Simulation summary

SCAN run on ReWPb2O6 (space group Fm-3m, cubic) (remark: doubtful: it includes the strain energy of another functional's geometry) finished: enthalpy of formation = -1.49 eV per atom
PBEsol run on LiNbCl6 (lithium hexachloroniobate), two-dimensional (2D) nanosheet finished: IP = 7.48 eV
PBE run on NbMnP2 (space group P-3m1, trigonal) finished: electronic density of states near the Fermi level (within about 0.2 eV) = 0.577 states/eV per atom, avg. Fermi velocity vF = 3.083 10⁵ m/s, spin polarization near the Fermi level = -12.48 %, highest spin magnetic moment among all atomic sites = 2.055 Bohr magnetons
PET-OMat-S+D3(BJ) (machine-learned potential) run on GaBNP (space group P-6m2, hexagonal) finished: lowest zone-center optical phonon frequency (negative if imaginary) = -57.22 cm⁻¹
PBEsol run on Ti2HfBa3O9 (space group P4/mmm, tetragonal), at a pressure of 3 GPa (remark: doubtful) finished: directionally averaged hole effective mass (harmonic mean) = 1.127 mₑ
LDA run on Ca2Mg4PBi3 (space group Cm) finished: enthalpy of formation = -0.68 eV per atom
r2SCAN+rVV10 run on PtReSe2Te2 (space group Pm) finished: electronic density of states near the Fermi level (within about 0.2 eV) = 0.442 states/eV per atom
PBEsol run on CdZnSSe (space group P3m1), -2.4% uniaxial strain along [0001] finished: avg. transverse strain εT = 0.802 %
SevenNet-l3i5 (machine-learned potential) run on SnPbBa2O6 (space group P4/mmm, tetragonal) (remark: without LO-TO splitting) finished: maximum zone-center phonon frequency (no LO-TO splitting) = 593 cm⁻¹
r2SCAN run on double perovskite cesium silver indium bromide finished: computed VBM–CBM gap = 0.70 eV; vs measured: optical gap = 2.36 eV (powder, diffuse reflectance)
r2SCAN run on Pb3GeSn2 (space group Imm2, orthorhombic), (010) biaxial strain, ε∥ = +4.5%, ε⊥ = 0 finished: average nearest-neighbor distance = 2.888 Å, shortest Sn–neighbor distance in the first coordination shell = 2.996 Å, longest Sn bond length in the first coordination shell = 3.014 Å
revPBE+D3(BJ) run on As2S3 (arsenic trisulfide) (space group C2/m, monoclinic) (remark: doubtful) finished: directionally averaged hole effective mass (harmonic mean) = 0.347 mₑ
r2SCAN run on La2Zr2O7 (space group Fd-3m), +4.5% uniaxial strain along [001], other dimensions held finished: average nearest-neighbor distance = 2.195 Å, shortest O–neighbor distance in the first coordination shell = 2.114 Å, longest O bond length in the first coordination shell = 2.376 Å
PBEsol run on permingeatite (Cu3SbSe4) finished: atomic volume = 22.2 Å^3/atom; vs measured: volume = 22.59 Å³/atom (diffraction)
PET-OMat-S (machine-learned potential) run on TiPt2PdSi4 (space group Pm) (remark: without LO-TO splitting) finished: maximum zone-center phonon frequency (no LO-TO splitting) = 383 cm⁻¹
PBEsol run on AlIn4P5 (space group Cm, monoclinic) finished: directionally averaged hole effective mass (harmonic mean) = 0.174 mₑ
PBE run on hcp Au (space group P63/mmc) (remark: doubtful) finished: electronic density of states near the Fermi level (within about 0.2 eV) = 0.314 states/eV per atom, avg. Fermi velocity vF = 12.45 10⁵ m/s, E − E_fcc = 13.64 meV per atom
PBE run on cubic perovskite potassium magnesium fluoride (space group Pm-3m, cubic) finished: atomic volume = 13.3 Å^3/atom; vs measured: volume = 12.70 Å³/atom (diffraction)
r2SCAN run on Ni5Pt4Fe2Co (space group Pmm2, orthorhombic) (remark: doubtful: it includes the strain energy of another functional's geometry) finished: enthalpy of formation = -0.17 eV per atom
PBEsol run on ScInZn3O6 (space group R3m, rhombohedral), lattice parameters set to Zn3InAlO6 values finished: conduction-band effective mass = 0.24 mₑ
PBEsol run on Al2In4NSb5 (space group P3m1, trigonal) finished: atomic volume = 29.3 Å^3/atom
Stillinger-Weber (force field) run on WTe2 (tungsten ditelluride), two-dimensional (2D) nanosheet, uniaxial strain of +0.8% in the sheet plane, transverse to the shortest primitive vector finished: lowest zone-center optical phonon frequency (negative if imaginary) = 111.2 cm⁻¹
PBEsol run on ReO3-type tungsten trioxide, biaxially strained by -0.75% in the (001) plane finished: computed minimum direct energy gap = 1.660 eV; vs measured: unstrained WO3 (P21/c): smallest direct gap = 3.5 eV (direct optical gap, photoelectrochemical)
PBEsol run on InNbO4 (indium niobate) (space group P-4m2, tetragonal), at a pressure of 4 GPa finished: atomic volume = 10.9 Å^3/atom; vs measured: InNbO4 (P2/c) at ambient pressure: volume = 11.96 Å³/atom (diffraction)